Simulation summary

## thenardite (Na₂SO₄), (001) biaxial strain, ε = +3%
PBEsol results
lattice constant a: 6.055 Å
lattice constant b: 10.09 Å
lattice constant c: 12.19 Å
density: 2.534 g/cm³
mean distance to the nearest neighbour: 1.731 Å
shortest distance from O to its first shell of neighbours: 1.497 Å
observed: Na2SO4 (Fddd): a = 5.868, b = 9.829, c = 12.302 Å (diffraction, on the paper's own axes); unstrained Na2SO4 (Fddd): density = 2.66 g/cm³ (298 K)

## WTaCSi [R3m, No. 160]
r2SCAN results
lattice constant a: 3.105 Å
lattice constant c: 19.47 Å
density: 12.40 g/cm³
mean distance to the nearest neighbour: 2.272 Å

## In₂AuGaP₄ [Pmm2, No. 25], (100) biaxial strain, ε = -2.4%
PBEsol results
lattice constant a: 4.130 Å
lattice constant b: 8.006 Å
lattice constant c: 5.379 Å
density: 5.791 g/cm³
mean distance to the nearest neighbour: 2.384 Å
shortest distance from Ga to its first shell of neighbours: 2.321 Å

## Ga₂Te₅ [I4/m, No. 87]
PBEsol results
lattice constant a: 7.857 Å
lattice constant c: 6.810 Å
density: 6.142 g/cm³
mean distance to the nearest neighbour: 2.704 Å
observed: a = 7.913, c = 6.848 Å (tetragonal), density = 5.85 g/cm³ (tetragonal, single crystal, directly measured density)

## orthorhombic perovskite BaTiO₃, +3% uniaxial deformation along [100]
PBE results
lattice constant a: 4.099 Å
lattice constant b: 5.709 Å
lattice constant c: 5.741 Å
density: 5.765 g/cm³
mean distance to the nearest neighbour: 2.083 Å
shortest distance from Ti to its first shell of neighbours: 1.860 Å
observed: BaTiO3 (Amm2): a = 3.99, b = 5.669, c = 5.682 Å (diffraction, on the paper's own axes); unstrained BaTiO3 (P4mm): density = 6.017 g/cm³

## Cu2ZnSnS4 [I-42m], -1.6% uniaxial strain along [001]
r2SCAN results
lattice constant a: 5.436 Å
lattice constant c: 10.68 Å
density: 4.625 g/cm³
mean distance to the nearest neighbour: 2.317 Å
shortest distance from S to its first shell of neighbours: 2.292 Å
longest distance from S to its first shell of neighbours: 2.436 Å
observed: unstrained Cu2ZnSnS4 (kesterite, I-42m): a = 5.427, c = 10.848 Å (powder, X-ray diffraction), density = 4.567 g/cm³ (powder, X-ray density, X-ray diffraction)

## RuIrCo [P3m1], +1% uniaxial strain along [11-20]
PBEsol results
lattice constant a: 2.643 Å
lattice constant c: 6.316 Å
density: 15.21 g/cm³
mean distance to the nearest neighbour: 2.555 Å
shortest distance from Ru to its first shell of neighbours: 2.537 Å
longest distance from Ru to its first shell of neighbours: 2.682 Å

## TaAs [I4₁md, No. 109], (110) biaxial strain, ε = +3%
PBEsol results
lattice constant a: 3.464 Å
lattice constant c: 11.95 Å
density: 11.86 g/cm³
mean distance to the nearest neighbour: 2.597 Å
shortest distance from As to its first shell of neighbours: 2.597 Å
longest distance from As to its first shell of neighbours: 2.692 Å
observed: unstrained TaAs (body-centered tetragonal, I41md): a = 3.435, c = 11.641 Å

## Sn₂PbSi [R3m, No. 160]
r2SCAN results
lattice constant a: 4.523 Å
lattice constant c: 22.16 Å
density: 5.999 g/cm³
mean distance to the nearest neighbour: 2.688 Å
shortest distance from Pb to its first shell of neighbours: 2.742 Å
longest distance from Pb to its first shell of neighbours: 2.921 Å

## KBiHf₂O₆ [Pmm2, No. 25], under 7.5 GPa
PBEsol results
lattice constant a: 4.002 Å
lattice constant b: 8.134 Å
lattice constant c: 4.078 Å
density: 8.770 g/cm³
mean distance to the nearest neighbour: 2.112 Å

## TaWMo₂Se₈ [P6̄m2, No. 187], (112̄0) biaxial strain, ε = -1%
PBE+D3(BJ) results
lattice constant a: 3.295 Å
lattice constant c: 25.14 Å
density: 8.295 g/cm³
mean distance to the nearest neighbour: 2.537 Å
shortest distance from W to its first shell of neighbours: 2.533 Å
longest distance from W to its first shell of neighbours: 2.542 Å

## ScPb₂TaO₆ [Amm2, No. 38], -0.5% uniaxial deformation along [001]
PBEsol results
lattice constant a: 8.096 Å
lattice constant b: 5.768 Å
lattice constant c: 5.809 Å
density: 9.014 g/cm³
mean distance to the nearest neighbour: 2.041 Å
shortest distance from Ta to its first shell of neighbours: 1.894 Å

## SnS₂, nanosheet
PBE results
lattice constant a: 3.699 Å
mean distance to the nearest neighbour: 2.598 Å
height between the outermost atoms: 2.958 Å

## Ta₄Fe₃Ni₉ [P6̄m2, No. 187]
PBE results
lattice constant a: 5.191 Å
lattice constant c: 8.420 Å

## Pb₃ZrTi₂O₉ [P4mm, No. 99], (001) biaxial strain, ε = -1%
PBEsol results
lattice constant a: 3.914 Å
lattice constant c: 12.87 Å
density: 8.026 g/cm³
mean distance to the nearest neighbour: 2.035 Å
shortest distance from Zr to its first shell of neighbours: 1.966 Å
longest distance from Zr to its first shell of neighbours: 2.037 Å

## SrFeCO2 [P4/mmm], -3% uniaxial strain along [001]
PBEsol results
lattice constant a: 4.010 Å
lattice constant c: 3.508 Å
density: 5.519 g/cm³
mean distance to the nearest neighbour: 2.036 Å
shortest distance from O to its first shell of neighbours: 2.005 Å
longest distance from O to its first shell of neighbours: 2.005 Å

## Bi3SbTe6, sheet
PBEsol results
lattice constant a: 4.307 Å
lattice constant b: 7.478 Å
mean distance to the nearest neighbour: 3.037 Å
height between the outermost atoms: 7.483 Å
shortest distance from Bi to its first shell of neighbours: 3.021 Å
longest distance from Bi to its first shell of neighbours: 3.238 Å

## ZrMoN₂ [P3̄m1, No. 164], (112̄0) biaxial strain, ε = +1%
PBE results
lattice constant a: 2.984 Å
lattice constant c: 5.888 Å
density: 7.937 g/cm³
mean distance to the nearest neighbour: 2.235 Å
shortest distance from Mo to its first shell of neighbours: 2.211 Å
longest distance from Mo to its first shell of neighbours: 2.214 Å

## Si4C3Ge [Amm2]
PBEsol results
lattice constant a: 3.169 Å
lattice constant b: 6.681 Å
lattice constant c: 9.459 Å
density: 3.666 g/cm³
mean distance to the nearest neighbour: 1.954 Å

## SiGeO4 [P1], at 2 GPa
r2SCAN results
lattice constant a: 4.826 Å
lattice constant c: 6.660 Å
density: 2.847 g/cm³
mean distance to the nearest neighbour: 1.645 Å
shortest distance from Si to its first shell of neighbours: 1.607 Å
longest distance from Si to its first shell of neighbours: 1.633 Å

## Dy₂Gd₂B₅ [Pbam, No. 55]
PBE+U results
lattice constant a: 5.797 Å
lattice constant b: 15.06 Å
lattice constant c: 3.856 Å

## anti-Ruddlesden–Popper Ca₄As₂O [I4/mmm, No. 139]
PBEsol results
lattice constant a: 4.509 Å
lattice constant c: 15.28 Å
density: 3.488 g/cm³
mean distance to the nearest neighbour: 2.551 Å
shortest distance from O to its first shell of neighbours: 2.254 Å
longest distance from O to its first shell of neighbours: 2.254 Å
observed: a = 4.537 Å

## SrRuO₃ [Cmcm, No. 63]
PBE results
lattice constant a: 3.249 Å
lattice constant b: 10.18 Å
lattice constant c: 7.483 Å
density: 6.350 g/cm³
mean distance to the nearest neighbour: 2.116 Å
shortest distance from Ru to another atom: 1.961 Å
observed: SrRuO3 (orthorhombic, Pnma): density = 6.484 g/cm³

## thortveitite-type Mn₂P₂O₇, (100) biaxial strain, ε = +0.5%
LDA results
lattice constant a: 6.535 Å
lattice constant b: 8.486 Å
lattice constant c: 4.536 Å
density: 3.845 g/cm³
mean distance to the nearest neighbour: 1.638 Å
shortest distance from Mn to its first shell of neighbours: 2.087 Å
observed: Mn2P2O7 (C2/m): a = 6.62, b = 8.578, c = 4.538 Å (powder, 296 K, X-ray diffraction, on the paper's own axes); unstrained Mn2P2O7 (C2/m): density = 3.707 g/cm³